C₄₄H₂₈ [P-1, No. 2] by r²SCAN+rVV10 → volume 9.4 Å³/atom; vs measured: volume = 9.94 Å³/atom (200 K, diffraction)
LaGd₂Mg₃Ir₂Pt [Amm2, No. 38] by DFT-r2SCAN → volume 21.5 Å³/atom
Sr2Mg3Al [R-3m] by DFT-r2SCAN → volume 29.1 Å³/atom
Ru₂CrGe [P4/mmm, No. 123] by DFT-r2SCAN → volume 13.4 Å³/atom
CoIrSi [P4/nmm, No. 129] by DFT-r2SCAN → volume 12.4 Å³/atom
Cs2La10Co2I17 [C2/m] by r²SCAN+rVV10 → volume 41.3 Å³/atom
IrCu2Al4 [Cmmm] by DFT-r2SCAN → volume 14.3 Å³/atom
MgNi₂IrO₆ [R3, No. 146] by r²SCAN+U → volume 10.2 Å³/atom
BiCrTiO₆ [P4₂nm, No. 102] by r²SCAN+U → volume 11.3 Å³/atom
AlTa₄Se₈ [F-43m, No. 216] by DFT-r2SCAN → volume 21.9 Å³/atom
Ho4Sb3 [I-43d] by r²SCAN+rVV10 → volume 26.7 Å³/atom; vs measured: volume = 26.67 Å³/atom (diffraction)
CaMgAuAl [Amm2, No. 38] by DFT-r2SCAN → volume 21.9 Å³/atom
Cs₃Ag₂PuBr₉ [P-3m1, No. 164] by r²SCAN+rVV10 → volume 34.4 Å³/atom
ScRuAl₅ [P4/mmm, No. 123] by DFT-r2SCAN → volume 16.9 Å³/atom
Zr₂CBi [P6₃/mmc, No. 194] by DFT-r2SCAN → volume 18.8 Å³/atom
La₂Nb₂N₃ [C2/m, No. 12] by DFT-r2SCAN → volume 16.4 Å³/atom